DFT results

Q: What does HSE06 give for CrB-type tungsten monoboride (-0.8% axial strain in the [010] direction)?
A: The volume is 10.2 Å³ per atom.
As measured, unstrained WB (I41/amd) has a volume of 10.27 Å³/atom (diffraction).

Task: estimate the r²SCAN result for cobalt mononitride (CoN) in Fm-3m, #225.
Answer: magnetization M 0.00 μB per atom

Q: What does optB88-vdW give for CrFeH in Pmma, #51 (+1.5% (100) biaxial strain)?
A: The volume is 8.1 Å³ per atom.

Task: estimate the v2-sregTM result for Na2Sc2As2O in I4/mmm (+2.4% uniaxial strain along [001]).
Answer: DOS near EF (about ±0.2 eV) 0.081 states/eV per atom

Task: estimate the HSE06 result for CuNi in Pmma, #51 (remark: doubtful: a missing or small moment may come from starting with too little spin, or none).
Answer: formation energy 0.17 eV per atom

Q: What does MACE-MPA-0 (machine-learned potential) give for La3Se2S in Immm, #71?
A: The formation energy is -2.06 eV per atom.

Task: estimate the MS-B86bl result for Pb3ZnS4 in P4/mmm, #123.
Answer: formation energy -0.34 eV per atom

Task: estimate the r²SCAN result for carborundum (SiC) in P3m1, #156.
Answer: E − E(P63mc) 1.00 meV atom⁻¹

Task: estimate the SevenNet-l3i5+D3(BJ) (machine-learned potential) result for YLuO3 in R-3c.
Answer: softest optical mode frequency at q = 0 (negative if unstable) -185.5 cm^-1

Q: What does r²SCAN give for Hg3Mn3Se2Te4 in P3m1 (remark: doubtful: it includes the strain energy of another functional's geometry)?
A: The formation energy is -0.39 eV per atom.

Q: What does TM give for Hf4C3O in R-3m, #166?
A: The calculated bandgap energy is 0.00 eV.

Q: What does LDA give for Cu2MoCl6 in R-3, #148?
A: The DOS near EF (about ±0.2 eV) is 0.477 states/eV per atom, the spin polarisation of the electronic states near the Fermi level is 99.98 % and the maximum site-projected spin moment is 1.641 Bohr magnetons.

Task: estimate the PBEsol result for fluorite-type titanium dihydride (+1% axial strain in the [110] direction).
Answer: DOS near EF (about ±0.2 eV) 0.446 states/eV per atom, Fermi-surface average of vF 2.197 10⁵ m/s, strain energy -1.805 meV atom⁻¹ and uniaxial normal stress (compression negative) -1.527 GPa

Task: estimate the rVV10 result for elemental phosphorus (P) in R-3m, #166.
Answer: volume 25.6 Å³ per atom
Measurements on P (Cmce) find a volume of 19.03 Å³/atom (293 K, diffraction).

Task: estimate the PET-OMat-S (machine-learned potential) result for NbCo2 in P6_3/mmc, #194 ((0001)-plane biaxial strain: +1.6%, cell clamped out of plane).
Answer: strain energy 9.265 meV atom⁻¹ and avg. in-plane stress (+ = tension) 7.057 GPa

Task: estimate the PBEsol result for Ba2Ag2HfS5 in C2/m, #12.
Answer: Debye temperature from elastic wave velocities 258.9 K

Q: What does r²SCAN give for UCo2Si2 in P4/nmm, #129 (remark: doubtful: the cell isn't fully relaxed)?
A: The volume is 14.3 Å³ per atom.

Q: What does r²SCAN give for YCuSe2 in C2/m, #12?
A: The hole effective mass (harmonic mean over directions) is 0.479 m₀, the VRH shear modulus G is 28.56 GPa, the Young's modulus (Voigt–Reuss–Hill average) is 73.25 GPa, the Poisson's ratio (Voigt–Reuss–Hill average) is 0.283 and the longitudinal sound velocity vl (polycrystalline) is 4.117 km/s.

Q: What does r²SCAN give for ordered In0.5Al3.5NP3 in Pmm2, #25 (uniaxial strain ∥ [010]: +2.4%, transverse dimensions constant)?
A: The strain energy is 6.265 meV atom⁻¹ and the uniaxial normal stress (compression negative) is 4.606 GPa.

Q: What does r²SCAN give for Zr3Fe2Ni in I4/mmm (remark: doubtful)?
A: The volume is 16.4 Å³ per atom.

Task: estimate the RPA@r²SCAN result for Ta2Ti3C2N3 in P3m1, #156.
Answer: formation energy -0.90 eV per atom

Task: estimate the r²SCAN+D3(BJ) result for sodium bisulfide (NaHS) in Cmme, #67.
Answer: calculated bandgap energy 3.76 eV

Task: estimate the r²SCAN result for Cd6S5Te in R3, #146 (at p = 6 GPa).
Answer: calculated minimum direct band gap 1.593 eV

Q: What does LDA give for Au3NbS3Se in R3m, #160 (with the lattice vectors of Ag3NbS3Se)?
A: The hole effective mass (harmonic mean over directions) is 0.561 m₀.

Q: What does HSE06+D3 give for C6H6In2Br2Se4 in P-1, #2 (at p = 1 GPa)?
A: The calculated minimum direct band gap is 3.937 eV.

Task: estimate the WC result for TiCo in Pm-3m (-1.2% uniaxial strain along [111]).
Answer: volume 12.7 Å³ per atom

Task: estimate the r²SCAN+rVV10 result for Ag2FeCuP2O8 in P-4 (-1.5% uniaxial strain along [001]).
Answer: magnetization M 0.36 μB per atom

Q: What does HSE06 give for CaPb3Ge2O8 in C2, #5 (+0.5% axial strain in the [010] direction)?
A: The volume is 15.6 Å³ per atom.

Task: estimate the TASK result for C14H18Ag2Cl4N2 in C2/m, #12 (+3% (001) biaxial strain).
Answer: calculated minimum direct band gap 1.030 eV

Task: estimate the LDA result for wurtzite cadmium(II) sulfide.
Answer: VRH shear modulus G 17.21 GPa, Young's modulus (Voigt–Reuss–Hill average) 48.00 GPa, C11 99.38 GPa, C12 67.96 GPa and C13 58.65 GPa
As measured, CdS (P63mc) has a shear modulus of 15 GPa (hexagonal, 293 K, polycrystal average from single-crystal data), a Young's modulus of 42 GPa, a C11 of 90.7 GPa, a C12 of 52.08 GPa (B4 (α-ZnS type), 300 K) and a C13 of 46.38 GPa (quoted from Bolef et al.).

Task: estimate the vdW-DF2 result for LiO2Cl in Cmcm, #63.
Answer: bulk modulus B 28 GPa

Task: estimate the BEEF-vdW result for Cs4RbKBi2 in P-62m.
Answer: DOS near EF (about ±0.4 eV) 0.874 states/eV per atom